{"formula": "perovskite O3RuY", "xc": "SevenNet-0 (machine-learned potential)", "remark": "without LO-TO splitting", "highest zone-center phonon [cm⁻¹]": 501}
{"formula": "AsGa4P6Sb3", "sg": "R3m, #160", "xc": "vdW-DF3-opt1", "density of states within about 0.4 eV of the Fermi level [states/eV per atom]": 0.314}
{"formula": "C2H6Cl2SO", "sg": "P21, #4", "case": "at 2 GPa", "xc": "PET-MAD-S 1.6+D3(BJ) (machine-learned potential)", "lowest optical phonon at the zone centre (negative if imaginary) [cm⁻¹]": 42.23}
{"formula": "γ-brass Au9In4", "case": "+3% biaxial strain in the (001) plane, other dimensions held", "xc": "DFT-r2SCAN", "density of states within about 0.4 eV of the Fermi level [states/eV per atom]": 0.247, "energy relative to the unstrained cell [meV/atom]": 22.04, "mean in-plane stress, positive in tension [GPa]": 5.361}
{"formula": "Cs2O5Sn2", "sg": "C2/m, #12", "xc": "DFT-PBEsol", "electron effective mass [electron masses]": 0.33}
{"formula": "Sm6TaO12", "sg": "R-3", "xc": "SevenNet-l3i5 (machine-learned potential)", "formation energy [eV per atom]": -3.29}
{"formula": "enargite-type Cu3PSe4", "case": "+3% uniaxial strain along [100], other dimensions held", "xc": "GW (G0W0 from r2SCAN)", "remark": "doubtful: the result may owe much to the strain of another method's geometry", "calculated smallest direct gap [eV]": 0.520, "observed": "unstrained Cu3PSe4 (Pmn21): band gap = 1.4 eV (powder, 295 K, diffuse reflectance)"}
{"formula": "O12PbSnSr8", "sg": "R-3, #148", "case": "-1% uniaxial strain along [11-20]", "xc": "PET-MAD-S 1.6+D3(BJ) (machine-learned potential)", "energy relative to the unstrained cell [meV/atom]": 0.502, "uniaxial stress, positive in tension [GPa]": -1.057}
{"formula": "F4Si", "sg": "C2/c, #15", "case": "+2% biaxial strain in the (001) plane", "xc": "vdW-DF-C09", "volume [Å³ per atom]": 12.0, "observed": "unstrained F4Si (I-43m): volume = 15.83 Å³/atom (diffraction)"}
{"formula": "CoOP", "sg": "P213, #198", "xc": "DFT-r2SCAN", "hole mass (harmonic mean over directions) [m_e]": 2.392, "shear modulus (Hill average) [GPa]": 115.5, "Young's modulus (Hill average) [GPa]": 286.1, "elastic constant C11 [GPa]": 407.8, "elastic constant C12 [GPa]": 69.83}
{"formula": "C20H17N3O3", "sg": "P1, #1", "xc": "PBEsol+D3(BJ)", "calculated band gap [eV]": 2.52}
{"formula": "Ba2O6SbTl", "sg": "Fm-3m, #225", "case": "-4.5% biaxial strain in the (001) plane, other dimensions held", "xc": "PET-MAD-S 1.6 (machine-learned potential)", "energy relative to the unstrained cell [meV/atom]": 70.08, "mean in-plane stress, positive in tension [GPa]": -19.13}
{"formula": "Ta3TeSe5", "sg": "Cm", "xc": "HSE06+D3(BJ)", "calculated band gap [eV]": 0.00}
{"formula": "TiNi3", "sg": "Fm-3m", "xc": "MACE-MPA-0 (machine-learned potential)", "formation energy [eV per atom]": -0.31, "observed": "TiNi3 (P63/mmc): formation enthalpy = -138.8 kJ/mol, or -0.35964 eV/atom (298 K)"}
{"formula": "AuBe5-type Ni5U", "case": "+4.5% biaxial strain in the (111) plane", "xc": "DFT-PBEsol", "energy relative to the unstrained cell [meV/atom]": 48.92, "mean in-plane stress, positive in tension [GPa]": 13.09}
{"formula": "TiYZr6", "sg": "P-6m2, #187", "xc": "DFT-r2SCAN", "density [g/cm³]": 6.025, "mean distance to the nearest neighbour [Å]": 3.170, "lattice constant a [Å]": 6.519, "lattice constant c [Å]": 5.123, "mean distance from the Y site to its 12 nearest neighbours [Å]": 3.233}
{"formula": "LiAlS2", "sg": "R-3m", "xc": "DFT-r2SCAN", "calculated smallest direct gap [eV]": 2.938}
{"formula": "AuNiZr2", "sg": "Pmc21, #26", "xc": "PET-OMat-S (machine-learned potential)", "formation energy [eV per atom]": -0.49}
{"formula": "MoNb6Pd", "sg": "Cmmm, #65", "case": "at 6 GPa", "xc": "DFT-r2SCAN", "calculated band gap [eV]": 0.00}
{"formula": "ZrTeHI", "sg": "R3m", "xc": "rev-vdW-DF2", "hole mass (harmonic mean over directions) [m_e]": 0.638, "shear modulus (Hill average) [GPa]": 21.21, "Young's modulus (Hill average) [GPa]": 53.14, "elastic constant C11 [GPa]": 119.9, "elastic constant C12 [GPa]": 31.36}
{"formula": "Al3CoNiRu", "sg": "P-3m1, #164", "case": "P-3m1 order with 0% unlike pairs", "xc": "DFT-r2SCAN", "formation energy [eV per atom]": -0.67}
{"formula": "AgHfZr", "sg": "I4mm, #107", "xc": "DFT-r2SCAN", "remark": "without LO-TO splitting", "highest zone-center phonon [cm⁻¹]": 190}
{"formula": "Cs2Cu2ZrTe4", "sg": "C222", "case": "-0.75% biaxial strain in the (001) plane", "xc": "PET-OMat-S (machine-learned potential)", "volume [Å³ per atom]": 34.3}
{"formula": "Ag3CrF7", "sg": "Cm, #8", "case": "on the lattice of Ag3TiF7", "xc": "DFT-PBEsol", "calculated band gap [eV]": 0.00}
{"formula": "GaBN2", "sg": "P-4m2", "xc": "DFT-HSE06", "calculated band gap [eV]": 4.42}
{"formula": "GeIn2Te4", "sg": "I-4, #82", "xc": "TASK", "calculated smallest direct gap [eV]": 1.604}
{"formula": "CaGePd", "sg": "P21/c, #14", "xc": "DFT-r2SCAN", "formation energy [eV per atom]": -0.82}
{"formula": "CrMo2NPt", "sg": "P4/mmm, #123", "xc": "MACE-MPA-0 (machine-learned potential)", "remark": "without LO-TO splitting", "highest zone-center phonon [cm⁻¹]": 498}
{"formula": "SrLaPSe", "sg": "R3m", "xc": "MACE-MPA-0+D3(BJ) (machine-learned potential)", "volume [Å³ per atom]": 28.6}
{"formula": "Ti2WZr", "sg": "P4/mmm, #123", "xc": "MS1", "formation energy [eV per atom]": 0.05}
{"formula": "HfMn2MoO8", "sg": "Cmmm, #65", "xc": "MACE-MPA-0 (machine-learned potential)", "shear modulus (Hill average) [GPa]": 70.53, "Young's modulus (Hill average) [GPa]": 182.4, "Poisson's ratio (Hill average)": 0.293, "longitudinal speed of sound in a polycrystal [km/s]": 6.373, "transverse speed of sound in a polycrystal [km/s]": 3.449, "elastic Debye temperature [K]": 501.1}
{"formula": "Co3Sb", "sg": "Pm-3m, #221", "xc": "vdW-DF-cx", "volume [Å³ per atom]": 12.4}